Calculated properties

PW91 gives Ta$_{2}$VC$_{3}$ [Immm] ((001) in-plane biaxial strain of +2.4%) a cell volume per atom of 10.9 A^3/atom.
r2SCAN predicts that PbTiO$_{3}$ [R3m] has a cell volume per atom of 12.5 A^3/atom. As measured, PbTiO3 (P4mm) has a volume of 12.68 Å³/atom (298 K, diffraction).
PBE gives SnSrTi$_{2}$O$_{6}$ [P4/mmm] a cell volume per atom of 12.3 A^3/atom.
MACE-MPA-0 (machine-learned potential) predicts that SnIn$_{2}$ZrO$_{6}$ [R32] has a cell volume per atom of 13.8 A^3/atom.
EAM (force field) predicts that bcc Cu has a cell volume per atom of 11.8 A^3/atom. As measured, Cu (Fm-3m) has a volume of 11.60 Å³/atom (diffraction).
SevenNet-l3i5+D3(BJ) (machine-learned potential) gives W3MoSe6Te2 [Pm] (-0.8% biaxial strain in the (001) plane) a cell volume per atom of 21.0 A^3/atom.
PET-OMat-S (machine-learned potential) gives RuCoNiSi$_{6}$ [P3m1] (-1.5% uniaxial deformation along [0001]) a cell volume per atom of 13.8 A^3/atom.
PET-MAD-S 1.6 (machine-learned potential) predicts that Ga$_{4}$PAs$_{2}$Sb [P3m1] has a cell volume per atom of 23.6 A^3/atom.
LAK predicts that NbTaCSi [R3m] has a cell volume per atom of 14.5 A^3/atom.
MACE-MPA-0 (machine-learned potential) predicts that Ge$_{2}$SiN$_{4}$ [P2$_{1}$/m] ((001) in-plane biaxial strain of +2%) has a cell volume per atom of 12.2 A^3/atom.
PBE gives rock-salt LaAs [Fm-3m] a cell volume per atom of 29.7 A^3/atom. Experiment gives it a volume of 29.09 Å³/atom (diffraction).
GFN1-xTB (tight binding) gives SiC [C2/m] a cell volume per atom of 11.6 A^3/atom. Experimentally, SiC (R3m) has a volume of 10.36 Å³/atom (diffraction).
PET-OMat-S (machine-learned potential) gives Ba$_{2}$HfVO$_{6}$ [P4/mmm] a cell volume per atom of 13.8 A^3/atom.
PBEsol gives MgLa$_{2}$Ni$_{2}$ [P4/mbm] ((001) in-plane biaxial strain of -1%) a cell volume per atom of 21.5 A^3/atom.
CHGNet 0.3.0 (machine-learned potential) gives tetragonal ErNi2Si2 [I4/mmm] (+1.5% biaxial strain in the (100) plane) a cell volume per atom of 14.9 A^3/atom. Measurements on unstrained ErNi2Si2 (I4/mmm) find a volume of 14.84 Å³/atom (295 K, diffraction).
PBE gives Cd$_{3}$ZnS$_{4}$ [P3m1] ((0001) in-plane biaxial strain of -1.2%) a cell volume per atom of 24.4 A^3/atom.
PBE gives B2 RuSi a cell volume per atom of 12.7 A^3/atom.
LDA+U gives Pb$_{3}$SnTi$_{2}$O$_{9}$ [Cmmm] a cell volume per atom of 12.5 A^3/atom.
PBE gives Pb$_{2}$ZnSeTe$_{2}$ [P3m1] (at p = 3 GPa) a cell volume per atom of 28.5 A^3/atom.
PBE predicts that TiW$_{2}$NbSi$_{4}$ [Pmm2] (+2.4% uniaxial deformation along [100]) has a cell volume per atom of 15.4 A^3/atom.
PBE gives NbNiSi [F$\bar{4}$3m] a cell volume per atom of 15.2 A^3/atom.
r2SCAN gives L12 PtAu$_{3}$ (-0.5% uniaxial deformation along [111]) a cell volume per atom of 16.9 A^3/atom.
PET-OMat-S (machine-learned potential) gives InAlN$_{2}$ [P3m1] ((0001) in-plane biaxial strain of -2%) a cell volume per atom of 12.9 A^3/atom.
r2SCAN gives LiH2OCl [Cmcm] (+1.5% biaxial strain in the (100) plane) a cell volume per atom of 11.3 A^3/atom. When unstrained LiH2OCl (Cmcm) is measured, the volume is 11.10 Å³/atom (diffraction).